{"compound": "Co3GeIrSi3", "space_group": "R3, No. 146", "system": "at 7.5 GPa", "method": "MACE-MPA-0 (machine-learned potential)", "volume [Å³/atom]": 11.5}
{"compound": "AlGaNP", "space_group": "R3m, No. 160", "system": "at 10 GPa", "method": "DFT-r2SCAN", "volume [Å³/atom]": 14.1}
{"compound": "ZnSe (zinc(II) selenide)", "observed": "volume 22.76 Å³/atom (diffraction)", "method": "RPBE", "volume [Å³/atom]": 24.5}
{"compound": "Al6TiW", "space_group": "C2/m, No. 12", "system": "-1.5% uniaxial strain along [010]", "method": "EAM (force field)", "volume [Å³/atom]": 16.8}
{"compound": "Cl6CrNi", "space_group": "R3, No. 146", "method": "rev-vdW-DF2", "remark": "not the ground state", "volume [Å³/atom]": 21.1}
{"compound": "AlIn2N3", "space_group": "Cmc21, No. 36", "method": "PET-OMat-S+D3(BJ) (machine-learned potential)", "volume [Å³/atom]": 13.7}
{"compound": "Mn2PbSb", "space_group": "P-6m2, No. 187", "method": "DFT-PBE", "volume [Å³/atom]": 21.3}
{"compound": "O9ReW2", "space_group": "Cmmm, No. 65", "system": "-0.75% uniaxial strain along [100]", "method": "PET-OMAD-S (machine-learned potential)", "volume [Å³/atom]": 13.6}
{"compound": "monoclinic hafnia", "space_group": "P21/c, No. 14", "observed": "volume 11.53 Å³/atom (diffraction)", "method": "DFT-PBE", "volume [Å³/atom]": 11.6}
{"compound": "rocksalt tin monoselenide", "space_group": "Fm-3m, No. 225", "observed": "volume 27.27 Å³/atom (diffraction)", "method": "RPBE", "volume [Å³/atom]": 28.6}
{"compound": "ordered Ta0.4Nb0.6C", "space_group": "C2/m, No. 12", "method": "SevenNet-l3i5 (machine-learned potential)", "volume [Å³/atom]": 11.4}
{"compound": "F4Li2Mn", "space_group": "Cmmm, No. 65", "system": "-1% biaxial strain in the (001) plane", "method": "MACE-MPA-0 (machine-learned potential)", "volume [Å³/atom]": 12.1}